Simulation summary

r2SCAN+rVV10 with HSE06 band edges gives an IrO2(110)/Ge(100) stack (remark: this method failed a lab check: a barrier's change between two metals on one substrate) an n-type Schottky barrier of 0.641 eV and a p-type Schottky barrier of 0.0298 eV. r²SCAN gives fergusonite lutetium niobate [#15] a minimum coincidence cell area A_min on GaN(0001) for misfit up to 2% of 123 Å² and a misfit strain for the best simple lattice match to GaN(0001) of 9.2 %. r2SCAN+rVV10 with HSE06 band edges predicts that F-43m AlP(111)B on P63mc ZnS(0001)A [4H polytype], fit 2 has a valence-band offset (film minus the substrate) of 0.234 eV and a conduction-band offset (film minus the substrate) of -0.942 eV. r2SCAN+rVV10 gives Nb(100) on a TiC(100) substrate a work of interfacial separation of 3.43 J/m2, a shortest nearest-neighbor distance across the interface of 2.20 Å and a Φ(film) − Φ(substrate) of -0.981 eV. r2SCAN+rVV10 predicts that InGaN2(010) [wurtzite (10-10)] on a HgCdO2(100) substrate, fit 2 has a work of interfacial separation of 0.985 J/m2, a shortest nearest-neighbor distance across the interface of 1.49 Å and an interface dipole of -0.486 eV. HSE06 + spin-orbit coupling gives the junction between InxAl1−xAs (x = 0.0625) and AlAs1−xSbx (x = 0.75), strained to InP (001) a conduction-band offset (second layer minus the first layer) of 0.232 eV, a valence-band offset (first layer minus the second layer) of -0.628 eV, a calculated band gap E_g of the first layer of 1.66 eV and a calculated band gap E_g of the second layer of 1.26 eV. r²SCAN gives Ba3Ta4O12 [#229] a K_0 of 204 GPa. r²SCAN predicts that cubic scandium fluoride has a volume per atom of 16.4 Å³ per atom. In the lab, it shows a volume of 16.15 Å³/atom (300 K, diffraction). r2SCAN+rVV10 predicts that TbZn(110) on a CuInS2(101) substrate (remark: this method failed a lab check: work of separation) has a work of interfacial separation of 2.06 J/m2. r2SCAN+rVV10 gives a two-layer Pt2SbTe2 slab a normal stiffness of 86.4 GPa/nm, a shear stiffness of 49.3 GPa/nm and an interlayer distance between facing atomic planes of 2.61 Å. r²SCAN predicts that Ba2TiS4 [#62] has a formation enthalpy of -2.13 eV/atom. a dielectric-dependent hybrid + spin-orbit coupling predicts that the junction between BaSnxTi1−xO3 (x = 0.75) and KTaO3, strained to KNb0.75Sb0.25O3 (001) has a valence-band offset (first layer minus the second layer) of -0.373 eV, a calculated band gap E_g of the first layer of 4.75 eV and a calculated band gap E_g of the second layer of 3.78 eV.